Computed values

formula & symmetry & method & remark & calculated energy gap [eV] & measured \\
\hline
cubic Sc2O3 & Ia-3 & DD-r²SCANH & - & 6.69 & band gap 6.0 eV (approximate) \\
LaMgZnNbN4 & Cc & HSE06 & - & 2.47 & - \\
ZnIn2HfN4 & Pmn21 & DD-RSH-CAM with spin-orbit coupling & - & 2.68 & - \\
TbB3O6 & Ibam & HSE06 & 4f levels left out & 6.91 & - \\
CdZnW2N4 & P3m1 & HSE06 & - & 0.00 & - \\
VF2 & Pbcn & HSE06 & - & 3.83 & - \\
Mg5SnO4(BO3)2 & P2/m & HSE06 & - & 3.28 & - \\
NbSeBr3 & P2/c & HSE06 & - & 1.69 & - \\
chalcopyrite CdGeP2 & I-42d & an optimally tuned hybrid with spin-orbit coupling & - & 1.57 & band gap 1.8 eV \\
PbHfO3 & R3c & HSE06 & - & 4.08 & PbHfO3 (perovskite, Pbam): band gap 3.4 eV (optical measurement) \\
Mo2NH2 & Fdd2 & r²SCAN & - & 0.00 & - \\
Re2Os & P63/mmc & optB86b-vdW & - & 0.00 & - \\
cubic perovskite SrGeO3 & - & HSE06 & - & 2.08 & band gap 2.7 eV (cubic perovskite) \\
CaLuB3O7 & Cmm2 & DD-r²SCANH with spin-orbit coupling & - & 9.44 & - \\
Zn2BeTe3 & Cmc21 & DD-RSH-CAM with spin-orbit coupling & - & 2.74 & - \\
Pb2Dy2O7 & Fd-3m & HSE06 & 4f levels left out & 2.29 & - \\